Relaxed structures from a DFT study of Pb on Hf's site in HfSiO4 (I41/amd)

They can include metastable forms and reference structures, such as a clean host or a free molecule. Learned potentials proposed many of the starting structures, and made any amorphous part.

A periodic cell (Hf41O168PbSi42, charge -1, atomic moments summing to 0.9 μB), relaxed in r2SCAN:
252
Lattice="-13.1625 0 5.9708 -6.5812 -13.1625 0 3.2906 3.2906 14.927" pbc="T T T"
O -4.347 -8.227 0.388
Si -3.293 -4.938 0.747
O -6.58 -10.462 1.106
O -6.58 -12.831 1.193
O -9.861 -12.736 1.822
O -3.279 -6.144 1.84
O -3.3 -3.717 1.823
Si -6.58 -11.598 2.247
Si -6.583 -4.855 2.247
Hf -3.29 -1.645 2.239
O -1.221 -1.676 2.66
O -5.359 -1.612 2.661
O -7.871 -8.227 2.814
O -5.284 -8.228 2.814
O -11.946 -11.521 3.319
O -7.794 -11.543 3.331
O -7.797 -4.909 3.331
O -5.369 -4.911 3.33
Hf -9.87 -11.514 3.733
Hf -9.873 -4.939 3.733
Hf -3.294 -4.939 3.734
Si -6.579 -1.629 3.733
Si -6.577 -8.227 3.78
O -9.871 -2.863 4.142
O -3.294 -2.863 4.146
O -3.285 -0.428 4.146
O -9.906 -9.454 4.166
O -9.907 -6.999 4.166
O -3.247 -7 4.168
O -13.134 -9.447 4.805
O -13.134 -7.007 4.805
O -6.58 -2.85 4.81
O -6.582 -0.419 4.82
O -0.002 -0.44 4.811
O -6.577 -9.451 4.859
O -6.578 -7.003 4.858
Hf -13.16 -11.512 5.227
Hf -6.58 -11.517 5.233
Si -9.869 -8.227 5.228
Hf -13.163 -4.947 5.223
Hf -6.584 -4.936 5.231
Si -9.872 -1.649 5.223
Si -3.291 -1.645 5.223
O -17.659 -11.53 5.625
O -15.231 -11.511 5.644
O -11.088 -11.526 5.641
O -8.654 -11.515 5.642
O -11.092 -4.927 5.641
O -8.659 -4.934 5.642
O -4.509 -4.935 5.641
O -2.075 -4.927 5.642
O -15.141 -8.228 6.271
O -11.073 -8.228 6.322
O -8.651 -8.227 6.307
O -4.496 -8.228 6.308
O -11.086 -1.661 6.304
O -8.655 -1.646 6.302
O -4.508 -1.643 6.302
O -2.075 -1.646 6.303
Si -16.453 -11.517 6.718
Si -9.871 -11.516 6.717
Hf -13.133 -8.231 6.726
Hf -6.575 -8.227 6.727
Si -9.875 -4.936 6.719
Si -3.294 -4.935 6.718
Hf -13.163 -1.676 6.711
Hf -6.583 -1.642 6.714
O -13.149 -10.305 7.134
O -6.579 -10.304 7.146
O -13.152 -6.163 7.135
O -6.589 -6.15 7.143
O -13.167 -3.737 7.129
O -6.591 -3.716 7.126
O -6.583 0.427 7.135
O 0.002 0.425 7.13
O -16.44 -10.312 7.812
O -9.869 -10.302 7.8
O -9.874 -6.152 7.799
O -3.293 -6.152 7.795
O -9.872 -3.721 7.8
O -3.296 -3.716 7.794
O -9.877 0.423 7.792
O -3.29 0.429 7.794
Si -13.16 -11.52 8.213
Hf -16.444 -8.228 8.222
Hf -9.863 -8.226 8.213
Hf -3.287 -8.228 8.21
Si -13.164 -4.948 8.212
Si -6.59 -4.93 8.209
Hf -9.875 -1.647 8.21
Hf -3.292 -1.644 8.208
Si 0.002 1.638 8.214
O -14.365 -8.232 8.624
O -11.932 -8.231 8.639
O -7.795 -8.227 8.626
O -5.361 -8.23 8.625
O -11.942 -1.677 8.632
O -7.8 -1.646 8.62
O -5.368 -1.642 8.62
O -1.217 -1.643 8.62
O -18.528 -11.544 9.302
O -14.375 -11.522 9.293
O -11.943 -11.518 9.291
O -14.379 -4.937 9.292
O -11.947 -4.941 9.289
O -7.803 -4.929 9.293
O -5.371 -4.927 9.277
O -1.215 1.635 9.292
O 1.218 1.639 9.292
Hf -16.452 -11.515 9.705
Si -13.157 -8.231 9.707
Si -6.578 -8.229 9.703
Hf -9.875 -4.935 9.705
Hf -3.298 -4.936 9.693
Si -13.164 -1.66 9.704
Si -6.584 -1.643 9.699
Si -0.001 -1.644 9.7
Hf -3.288 1.646 9.701
O -16.409 -9.455 10.139
O -9.863 -9.443 10.118
O -9.866 -7.009 10.118
O -3.291 -7.018 10.112
O -9.869 -2.862 10.119
O -3.293 -2.852 10.111
O -9.869 -0.43 10.113
O -3.292 -0.423 10.1
O -13.16 -9.447 10.787
O -6.589 -9.448 10.778
O -13.162 -7.014 10.785
O -6.58 -7.011 10.778
O -13.163 -2.871 10.788
O -6.584 -2.859 10.777
O -6.59 -0.425 10.777
O 0.01 -0.427 10.778
Si -16.439 -8.227 11.201
Si -9.868 -8.226 11.196
Si -3.29 -8.238 11.189
Hf -13.169 -4.94 11.194
Hf -6.583 -4.934 11.187
Si -9.871 -1.643 11.195
Si -3.292 -1.633 11.189
Hf -6.581 1.643 11.197
Hf 0.002 1.644 11.196
O -17.667 -11.522 11.612
O -15.233 -11.529 11.612
O -11.099 -4.936 11.6
O -8.668 -4.934 11.61
O -4.517 -4.935 11.561
O -2.072 -4.936 11.561
O -4.506 1.648 11.607
O -2.073 1.647 11.606
O 2.077 1.644 11.606
O -4.517 -8.27 12.252
O -15.229 -8.227 12.29
O -11.088 -8.227 12.271
O -8.653 -8.222 12.277
O -11.09 -1.639 12.271
O -8.657 -1.642 12.276
O -4.519 -1.602 12.253
O -2.065 -1.603 12.253
Si -3.295 -4.936 12.641
Hf -13.16 -8.228 12.691
Hf -6.576 -8.226 12.686
Si -9.889 -4.933 12.685
Hf -13.163 -1.648 12.685
Hf -6.579 -1.645 12.685
Hf -0.005 -1.646 12.686
Si -9.869 1.641 12.688
Si -3.289 1.652 12.686
O -13.162 -10.3 13.102
O -6.586 -10.302 13.099
O -13.162 -6.154 13.098
O -6.606 -6.149 13.087
O -13.161 -3.72 13.099
O -6.607 -3.721 13.087
O -6.585 0.431 13.1
O 0.005 0.43 13.098
O -3.293 -6.23 13.605
O -3.293 -3.641 13.605
O -16.45 -10.304 13.765
O -9.871 -10.286 13.758
O -9.905 -6.153 13.758
O -9.906 -3.712 13.757
O -9.871 0.427 13.77
O -3.289 0.443 13.768
Hf -9.871 -8.215 14.18
Hf -3.29 -8.235 14.169
Si -13.171 -4.937 14.175
Si -6.661 -4.935 14.17
Hf -9.874 -1.647 14.18
Hf -3.292 -1.637 14.169
Si -6.581 1.646 14.181
Si 0 1.645 14.179
O -14.376 -8.23 14.597
O -11.945 -8.226 14.592
O -7.801 -8.218 14.599
O -5.374 -8.239 14.579
O -7.803 -1.651 14.598
O -11.948 -1.644 14.59
O -5.376 -1.633 14.579
O -1.207 -1.633 14.58
O -14.39 -4.936 15.243
O -7.895 -4.933 15.221
O -11.963 -4.936 15.263
O -5.525 -4.935 15.311
O -7.797 1.643 15.259
O 1.216 1.632 15.258
O -5.365 1.655 15.259
O -1.215 1.658 15.258
Si -13.159 -8.228 15.674
Si -6.579 -8.225 15.673
Hf -9.9 -4.931 15.68
Pb -3.29 -4.936 15.674
Si -6.581 -1.645 15.672
Hf -9.87 1.645 15.672
Hf -3.289 1.676 15.668
O -3.292 -2.701 16.034
O -16.45 -9.449 16.073
O -9.873 -9.425 16.085
O -9.884 -7.002 16.09
O -9.886 -2.857 16.087
O -9.874 -0.427 16.088
O -3.292 -0.332 16.12
O -13.162 -7.01 16.749
O -13.166 -2.861 16.747
O -6.575 -0.423 16.747
O -13.151 -9.445 16.751
O -6.592 -7.019 16.765
O -6.593 -2.851 16.766
Si -9.874 -8.216 17.17
Hf -13.172 -4.936 17.159
Hf -6.584 -4.935 17.175
Si -9.876 -1.643 17.167
Hf -6.576 1.646 17.167
O -11.09 -4.933 17.589
O -8.658 -4.934 17.57
O -8.652 1.641 17.577
O -4.509 1.677 17.588
O -15.226 -8.268 18.225
O -11.089 -8.223 18.249
O -11.091 -1.647 18.247
O -8.657 -1.639 18.243
Hf -13.166 -8.227 18.659
Si -9.862 -4.936 18.658
Si -9.869 1.639 18.656
O -13.142 -6.151 19.061
O -13.143 -3.722 19.061
O -6.58 2.86 19.073
O -9.872 0.416 19.729
O -9.87 2.849 19.739
Si -13.084 -4.936 20.144
O -11.943 -1.654 20.569

A periodic cell (Hf15O64PbSi16), relaxed in HSE06 with forces of up to 0.12 eV/Å left:
96
Lattice="6.5812 -6.5812 5.9708 6.5812 6.5812 5.9708 -6.5812 -6.5812 5.9708" pbc="T T T"
O -1.213 -1.647 2.657
O 1.213 -1.646 2.657
Si 0 -1.646 3.731
Hf 3.292 1.646 3.731
O 3.295 -2.858 4.144
O 3.295 -0.434 4.143
O 0 -2.859 4.805
O 0 -0.434 4.805
Hf 0.001 -4.936 5.232
Si 3.278 -1.646 5.216
O -4.501 -4.938 5.636
O -2.079 -4.934 5.641
O 2.08 -4.934 5.641
O 4.502 -4.938 5.636
O 2.08 1.641 5.641
O 4.502 1.646 5.636
O 2.069 -1.646 6.293
O 4.46 -1.646 6.332
Si -3.292 -4.935 6.716
Si 3.293 -4.935 6.717
Hf 0.001 -1.646 6.715
Pb 6.58 -1.647 6.716
Si 3.293 1.642 6.716
Hf 6.582 4.936 6.718
O 6.582 -6.158 7.14
O 0 -6.146 7.137
O 6.582 -3.768 7.1
O 0 -3.721 7.128
O 6.582 0.476 7.101
O 6.582 2.866 7.14
O -3.293 -6.148 7.791
O 3.294 -6.148 7.792
O -3.289 -3.726 7.796
O 3.289 -3.726 7.797
O 3.29 0.434 7.796
O 3.295 2.856 7.791
Hf -3.291 -8.228 8.203
Hf 3.291 -8.227 8.201
Si 6.581 -4.95 8.217
Si 0 -4.931 8.206
Hf 3.279 -1.646 8.22
Si 6.582 1.658 8.217
O -1.215 -8.227 8.605
O 1.216 -8.228 8.605
O -1.208 -1.647 8.624
O 1.209 -1.647 8.624
O 5.342 -1.646 8.686
O 7.82 -1.646 8.685
O -1.213 -4.922 9.279
O 1.213 -4.922 9.279
O 5.37 -4.933 9.29
O 7.793 -4.933 9.289
O 5.37 1.641 9.29
O 7.793 1.641 9.29
Si 0 -8.228 9.675
Hf 3.289 -4.935 9.701
Si 0 -1.646 9.702
Si 6.582 -1.646 9.728
Hf 3.288 1.642 9.701
Hf 9.875 1.643 9.702
O 3.287 -9.439 10.114
O 3.287 -7.016 10.114
O 3.276 -2.86 10.123
O 9.887 -2.86 10.123
O 3.277 -0.433 10.123
O 9.887 -0.433 10.123
O 0 -9.467 10.718
O 0.001 -6.988 10.718
O 0 -2.855 10.78
O 6.581 -2.861 10.799
O 0 -0.438 10.78
O 6.581 -0.431 10.799
Hf -0.001 -11.53 11.182
Si 3.304 -8.227 11.187
Hf 0.001 -4.926 11.182
Hf 6.582 -4.937 11.202
Si 3.285 -1.646 11.196
Si 9.878 -1.646 11.196
O 2.081 -4.936 11.607
O 4.502 -4.94 11.612
O 2.122 -8.227 12.303
O 4.513 -8.227 12.264
O 2.076 -1.646 12.275
O 4.499 -1.646 12.267
O 8.664 -1.646 12.266
O 11.087 -1.646 12.275
Si 3.289 -4.939 12.687
Hf 6.582 -1.647 12.688
O 6.582 -6.152 13.099
O 6.582 -3.729 13.108
O 3.292 -6.148 13.767
O 3.287 -3.726 13.762
Hf 3.302 -8.228 14.192
Si 6.582 -4.943 14.178
O 5.368 -4.951 15.251
O 7.795 -4.951 15.251

A periodic cell (Hf15O64PbSi16, charge -1, net moment 1 μB), relaxed in HSE06 with forces of up to 0.15 eV/Å left:
96
Lattice="6.5812 -6.5812 5.9708 6.5812 6.5812 5.9708 -6.5812 -6.5812 5.9708" pbc="T T T"
O -1.218 -1.646 2.666
O 1.219 -1.646 2.665
Si 0 -1.646 3.731
Hf 3.296 1.648 3.732
O 3.282 -2.859 4.136
O 3.282 -0.433 4.136
O 0 -2.865 4.796
O 0 -0.428 4.796
Hf 0.001 -4.934 5.235
Si 3.236 -1.646 5.211
O -4.498 -4.939 5.632
O -2.078 -4.931 5.645
O 2.079 -4.931 5.646
O 4.499 -4.939 5.633
O 2.079 1.638 5.646
O 4.499 1.646 5.633
O 2.013 -1.646 6.267
O 4.374 -1.646 6.344
Si -3.294 -4.934 6.716
Si 3.294 -4.934 6.717
Hf 0.001 -1.646 6.722
Pb 6.58 -1.646 6.716
Si 3.294 1.641 6.717
Hf 6.581 4.935 6.711
O 0 -6.143 7.146
O 6.582 -3.854 7.089
O 0 -3.723 7.124
O 6.582 0.562 7.089
O 6.582 -6.215 7.165
O 6.582 2.922 7.165
O -3.296 -6.149 7.788
O 3.297 -6.149 7.788
O -3.289 -3.729 7.8
O 3.289 -3.729 7.8
O 3.289 0.436 7.8
O 3.296 2.857 7.787
Hf -3.293 -8.227 8.199
Hf 3.293 -8.228 8.197
Si 6.581 -4.992 8.222
Si 0.001 -4.926 8.211
Hf 3.292 -1.646 8.218
Si 6.581 1.699 8.222
O -1.219 -8.228 8.582
O 1.22 -8.228 8.582
O -1.211 -1.646 8.627
O 1.212 -1.646 8.627
O 5.3 -1.647 8.777
O 7.863 -1.646 8.777
O -1.222 -4.901 9.27
O 1.222 -4.901 9.271
O 5.369 -4.946 9.297
O 7.795 -4.946 9.297
O 5.369 1.653 9.297
O 7.794 1.654 9.297
Si 0 -8.228 9.657
Hf 3.287 -4.933 9.7
Si 0 -1.646 9.702
Si 6.581 -1.646 9.747
Hf 3.287 1.641 9.7
Hf 9.876 1.64 9.703
O 3.3 -9.44 10.106
O 3.3 -7.015 10.106
O 3.256 -2.868 10.133
O 9.908 -2.868 10.133
O 3.255 -0.425 10.133
O 9.908 -0.424 10.133
O 0 -9.509 10.627
O 0 -6.946 10.626
O 0 -2.858 10.776
O 6.581 -2.866 10.821
O 0.001 -0.434 10.776
O 6.581 -0.427 10.821
Hf -0.001 -11.517 11.184
Si 3.346 -8.227 11.182
Hf -0.001 -4.938 11.184
Hf 6.582 -4.94 11.205
Si 3.28 -1.646 11.193
Si 9.883 -1.646 11.192
O 2.083 -4.935 11.603
O 4.503 -4.943 11.616
O 4.569 -8.227 12.239
O 2.208 -8.227 12.315
O 2.078 -1.646 12.28
O 4.497 -1.646 12.258
O 8.666 -1.646 12.258
O 11.086 -1.646 12.279
Si 3.287 -4.94 12.687
Hf 6.582 -1.646 12.687
O 6.581 -6.15 13.095
O 6.581 -3.73 13.116
O 3.292 -6.144 13.771
O 3.285 -3.725 13.758
Hf 3.29 -8.228 14.191
Si 6.582 -4.947 14.182
O 5.36 -4.972 15.241
O 7.803 -4.972 15.242

A periodic cell (Hf15O64PbSi16, charge -2), relaxed in HSE06 with forces of up to 0.13 eV/Å left:
96
Lattice="6.5812 -6.5812 5.9708 6.5812 6.5812 5.9708 -6.5812 -6.5812 5.9708" pbc="T T T"
O -1.228 -1.646 2.687
O 1.228 -1.646 2.688
Si 0 -1.648 3.739
Hf 3.294 1.644 3.738
O 3.272 -2.862 4.135
O 3.277 -0.437 4.136
O 0 -2.877 4.791
O 0 -0.421 4.792
Hf -0.001 -4.933 5.243
Si 3.197 -1.65 5.214
O -4.496 -4.94 5.636
O 4.496 -4.94 5.635
O 4.496 1.643 5.635
O -2.078 -4.931 5.66
O 2.079 -4.93 5.659
O 2.079 1.631 5.659
O 1.953 -1.647 6.238
O 4.29 -1.656 6.364
Si -3.298 -4.933 6.725
Si 3.298 -4.933 6.724
Hf -0.001 -1.648 6.732
Pb 6.583 -1.647 6.725
Si 3.298 1.634 6.724
Hf 6.582 4.934 6.717
O 6.581 -3.937 7.087
O 0 -3.728 7.129
O 6.582 0.644 7.085
O 6.581 -6.276 7.21
O 0.001 -6.144 7.16
O 6.581 2.983 7.216
O -3.3 -6.153 7.79
O 3.3 -6.152 7.79
O -3.289 -3.735 7.815
O 3.289 -3.736 7.815
O 3.291 0.436 7.813
O 3.3 2.853 7.79
Hf -3.298 -8.231 8.203
Hf 3.298 -8.231 8.206
Si 6.582 -5.032 8.235
Si 0 -4.926 8.222
Hf 3.308 -1.65 8.223
Si 6.582 1.736 8.236
O -1.225 -8.231 8.57
O 1.225 -8.231 8.57
O -1.215 -1.65 8.638
O 1.215 -1.65 8.638
O 5.258 -1.648 8.876
O 7.905 -1.648 8.877
O 5.368 -4.956 9.313
O 7.794 -4.956 9.314
O -1.23 -4.882 9.268
O 1.23 -4.882 9.268
O 5.368 1.657 9.313
O 7.795 1.657 9.314
Si 0 -8.23 9.645
Hf 3.288 -4.937 9.712
Si 0 -1.649 9.71
Hf 3.288 1.638 9.711
Hf 9.875 1.638 9.708
Si 6.581 -1.649 9.775
O 3.31 -9.444 10.105
O 3.305 -7.017 10.107
O 3.234 -2.879 10.151
O 9.929 -2.879 10.152
O 3.233 -0.419 10.152
O 9.93 -0.419 10.152
O 0 -9.553 10.544
O 0 -6.907 10.542
O 0 -2.864 10.783
O 6.582 -2.874 10.849
O 0 -0.433 10.782
O 6.582 -0.425 10.85
Hf 0.001 -11.502 11.199
Si 3.385 -8.231 11.184
Hf 0.001 -4.957 11.198
Hf 6.58 -4.947 11.216
Si 3.277 -1.649 11.197
Si 9.885 -1.649 11.198
O 2.085 -4.938 11.606
O 4.503 -4.95 11.63
O 4.629 -8.228 12.208
O 2.291 -8.237 12.333
O 2.079 -1.649 12.289
O 4.496 -1.649 12.26
O 8.667 -1.649 12.26
O 11.083 -1.649 12.29
Si 3.283 -4.947 12.695
Hf 6.58 -1.65 12.695
O 6.582 -6.151 13.101
O 6.582 -3.735 13.13
O 3.29 -6.147 13.784
O 3.281 -3.728 13.761
Hf 3.273 -8.231 14.19
Si 6.581 -4.953 14.193
O 5.351 -4.996 15.239
O 7.811 -4.996 15.239

A periodic cell (Hf15O64PbSi16, charge +1, net moment 1 μB), relaxed in HSE06 with forces of up to 0.12 eV/Å left:
96
Lattice="6.5812 -6.5812 5.9708 6.5812 6.5812 5.9708 -6.5812 -6.5812 5.9708" pbc="T T T"
O -1.213 -1.648 2.657
O 1.214 -1.647 2.657
Si 0 -1.645 3.73
Hf 3.283 1.637 3.72
O 3.305 -2.861 4.145
O 3.301 -0.432 4.144
O 0 -2.868 4.797
O 0 -0.434 4.807
Si 3.283 -1.646 5.213
Hf 0 -4.937 5.253
O -4.505 -4.943 5.634
O -2.08 -4.934 5.64
O 2.08 -4.935 5.639
O 4.505 -4.943 5.634
O 2.095 1.644 5.633
O 4.535 1.613 5.682
O 2.075 -1.649 6.292
O 4.469 -1.635 6.334
Si -3.294 -4.937 6.714
Si 3.294 -4.937 6.714
Pb 6.581 -1.714 6.695
Hf 0 -1.641 6.707
Si 3.288 1.638 6.728
Hf 6.582 4.957 6.715
O 6.581 -6.163 7.14
O 0 -6.141 7.136
O 6.582 -3.79 7.098
O 0 -3.72 7.128
O 6.58 0.49 7.141
O 6.582 2.884 7.128
O -3.295 -6.148 7.793
O 3.295 -6.148 7.793
O -3.297 -3.728 7.796
O 3.297 -3.728 7.795
O 3.276 0.43 7.805
O 3.286 2.855 7.795
Hf -3.29 -8.23 8.202
Hf 3.291 -8.23 8.204
Si 6.582 -4.964 8.223
Si 0 -4.928 8.207
Hf 3.273 -1.648 8.223
Si 6.581 1.737 8.246
O -1.213 -8.216 8.608
O 1.214 -8.216 8.608
O -1.208 -1.642 8.617
O 1.208 -1.642 8.617
O 5.351 -1.638 8.661
O 7.812 -1.637 8.662
O -1.212 -4.921 9.285
O 1.213 -4.922 9.285
O 5.369 -4.937 9.291
O 7.794 -4.937 9.291
O 5.358 1.656 9.277
O 7.804 1.655 9.276
Si 0 -8.22 9.68
Hf 3.299 -4.944 9.692
Si 0 -1.642 9.693
Si 6.581 -1.636 9.721
Hf 3.267 1.641 9.708
Hf 9.896 1.64 9.706
O 3.276 -9.442 10.116
O 3.282 -7.012 10.114
O 3.27 -2.871 10.129
O 9.894 -2.872 10.129
O 3.283 -0.438 10.123
O 9.881 -0.439 10.122
O 0 -9.471 10.716
O 0 -6.995 10.751
O 0 -2.853 10.768
O 6.582 -2.857 10.786
O 0 -0.438 10.776
O 6.581 -0.418 10.788
Hf 0.002 -4.904 11.148
Hf 0.001 -11.542 11.173
Si 3.299 -8.227 11.184
Hf 6.582 -4.936 11.2
Si 3.287 -1.651 11.199
Si 9.876 -1.651 11.199
O 2.049 -4.967 11.649
O 4.489 -4.937 11.604
O 2.112 -8.216 12.305
O 4.506 -8.231 12.262
O 2.075 -1.649 12.275
O 4.503 -1.648 12.267
O 8.66 -1.647 12.267
O 11.088 -1.649 12.275
Si 3.294 -4.943 12.698
Hf 6.581 -1.646 12.685
O 6.582 -6.146 13.089
O 6.582 -3.725 13.101
O 3.305 -6.151 13.775
O 3.295 -3.726 13.765
Hf 3.309 -8.229 14.193
Si 6.582 -4.939 14.171
O 5.371 -4.953 15.248
O 7.791 -4.953 15.249

A periodic cell (Hf15O64PbSi16, charge +2), relaxed in HSE06 with forces of up to 0.12 eV/Å left:
96
Lattice="6.5812 -6.5812 5.9708 6.5812 6.5812 5.9708 -6.5812 -6.5812 5.9708" pbc="T T T"
O -1.185 -1.697 2.634
O 1.228 -1.662 2.691
Si -0.007 -1.67 3.74
Hf 3.289 1.63 3.749
O 3.299 -2.844 4.148
O 3.261 -0.429 4.151
O -0.064 -2.866 4.835
O -0.073 -0.467 4.83
Hf -0.011 -4.951 5.23
Si 3.222 -1.638 5.218
O -4.513 -4.905 5.648
O -2.088 -4.914 5.645
O 2.069 -4.873 5.625
O 4.501 -4.913 5.635
O 4.521 1.609 5.638
O 2.088 1.642 5.653
O 2.016 -1.657 6.298
O 4.401 -1.577 6.341
Si -3.3 -4.904 6.727
Si 3.283 -4.899 6.704
Hf -0.018 -1.663 6.703
Si 3.307 1.634 6.724
Hf 6.619 4.917 6.749
Pb 6.4 -1.757 6.877
O 6.538 0.409 7.048
O 0.049 -6.159 7.135
O 6.582 -6.188 7.149
O 6.615 -3.817 7.123
O 6.595 2.816 7.127
O -0.066 -3.724 7.152
O -3.275 -6.121 7.806
O 3.272 -6.124 7.751
O -3.337 -3.682 7.809
O 3.309 -3.689 7.794
O 3.265 0.431 7.816
O 3.34 2.851 7.791
Hf 3.346 -8.219 8.137
Hf -3.273 -8.21 8.228
Si 6.596 -5.002 8.245
Si 0.01 -4.95 8.211
Si 6.565 1.593 8.2
Hf 3.229 -1.621 8.264
O 1.272 -8.41 8.548
O 1.197 -1.661 8.618
O 7.821 -1.668 8.616
O -1.194 -1.649 8.626
O -1.156 -8.118 8.709
O 5.326 -1.669 8.76
O -1.171 -5.033 9.333
O 7.799 -4.984 9.318
O 1.227 -4.879 9.279
O 5.381 -4.922 9.3
O 5.361 1.593 9.283
O 7.777 1.605 9.275
Si 0.113 -8.39 9.64
Hf 3.31 -4.88 9.68
Si 6.62 -1.664 9.75
Si 0.016 -1.645 9.711
Hf 3.28 1.651 9.708
Hf 9.858 1.669 9.702
O 3.417 -6.962 9.982
O 3.235 -9.412 10.104
O 9.929 -2.857 10.148
O 3.279 -2.832 10.146
O 9.903 -0.426 10.145
O 3.264 -0.418 10.15
O 0.695 -7.108 10.685
O -0.092 -9.461 10.805
O 0.007 -2.853 10.792
O 6.644 -2.876 10.808
O 0.021 -0.453 10.791
O 6.634 -0.445 10.799
Si 3.24 -8.126 11.04
Hf -0.01 -11.578 11.191
Hf 6.579 -4.955 11.221
Hf 0.034 -4.848 11.191
Si 3.308 -1.627 11.231
Si 9.912 -1.64 11.218
O 1.623 -7.723 11.622
O 2.09 -4.914 11.607
O 4.503 -4.95 11.619
O 4.163 -8.199 12.333
O 2.101 -1.642 12.313
O 4.53 -1.632 12.301
O 8.692 -1.642 12.261
O 11.128 -1.641 12.274
Si 3.293 -4.936 12.699
Hf 6.615 -1.659 12.68
O 6.569 -6.18 13.109
O 6.538 -3.743 13.114
O 3.23 -6.162 13.772
O 3.314 -3.722 13.781
Si 6.565 -4.961 14.182
Hf 3.367 -8.208 14.324
O 5.356 -4.979 15.261
O 7.775 -4.925 15.264

A periodic cell (Hf15O64PbSi16, charge +2), relaxed in DD-RSH-CAM:
96
Lattice="6.5812 -6.5812 5.9708 6.5812 6.5812 5.9708 -6.5812 -6.5812 5.9708" pbc="T T T"
O -1.181 -1.688 2.641
O 1.22 -1.657 2.693
Si -0.007 -1.668 3.742
Hf 3.293 1.631 3.749
O 3.296 -2.836 4.152
O 3.273 -0.438 4.157
O -0.055 -2.858 4.834
O -0.064 -0.473 4.832
Hf -0.01 -4.951 5.227
Si 3.237 -1.64 5.223
O -2.094 -4.912 5.646
O 2.078 -4.879 5.627
O 4.495 -4.911 5.636
O 4.516 1.611 5.641
O -4.505 -4.903 5.653
O 2.098 1.636 5.653
O 2.036 -1.654 6.298
O 4.413 -1.589 6.343
Si -3.296 -4.904 6.729
Si 3.285 -4.901 6.703
Hf 0.006 -1.664 6.701
Si 3.309 1.632 6.723
Hf 6.617 4.923 6.755
Pb 6.402 -1.755 6.886
O 0.043 -6.15 7.139
O 6.603 -3.808 7.129
O 6.538 0.409 7.054
O 6.596 2.813 7.129
O 6.585 -6.175 7.151
O -0.052 -3.73 7.153
O 3.28 -6.117 7.749
O -3.276 -6.115 7.806
O -3.331 -3.695 7.813
O 3.309 -3.697 7.792
O 3.272 0.435 7.813
O 3.336 2.842 7.788
Hf 3.343 -8.222 8.136
Hf -3.275 -8.212 8.227
Si 6.596 -4.992 8.242
Si 0.013 -4.948 8.213
Si 6.566 1.593 8.196
Hf 3.23 -1.622 8.267
O 1.261 -8.407 8.545
O 1.194 -1.655 8.623
O 7.81 -1.669 8.613
O -1.184 -1.648 8.623
O -1.147 -8.137 8.704
O 5.338 -1.67 8.753
O -1.161 -5.02 9.333
O 7.794 -4.978 9.313
O 1.22 -4.882 9.283
O 5.388 -4.926 9.298
O 5.37 1.598 9.278
O 7.769 1.606 9.271
Si 0.112 -8.399 9.638
Hf 3.309 -4.884 9.678
Si 6.619 -1.662 9.747
Si 0.015 -1.642 9.711
Hf 3.285 1.652 9.707
Hf 9.858 1.669 9.703
O 3.393 -6.967 9.98
O 3.226 -9.403 10.096
O 3.279 -2.827 10.146
O 9.907 -0.435 10.148
O 9.928 -2.849 10.151
O 3.266 -0.425 10.15
O 0.682 -7.129 10.684
O -0.089 -9.46 10.803
O 6.639 -2.866 10.805
O 0.01 -2.841 10.79
O 0.016 -0.455 10.788
O 6.63 -0.453 10.797
Si 3.211 -8.125 11.032
Hf -0.01 -11.571 11.192
Hf 6.58 -4.954 11.219
Hf 0.035 -4.838 11.197
Si 3.306 -1.628 11.228
Si 9.911 -1.641 11.219
O 1.597 -7.738 11.603
O 4.496 -4.951 11.622
O 2.095 -4.921 11.612
O 4.109 -8.197 12.33
O 2.107 -1.641 12.309
O 4.52 -1.635 12.298
O 8.698 -1.641 12.261
O 11.12 -1.642 12.274
Si 3.294 -4.938 12.7
Hf 6.611 -1.658 12.679
O 6.572 -6.172 13.113
O 6.545 -3.754 13.112
O 3.238 -6.152 13.778
O 3.311 -3.729 13.778
Si 6.568 -4.961 14.184
Hf 3.367 -8.211 14.329
O 5.364 -4.976 15.258
O 7.772 -4.931 15.263
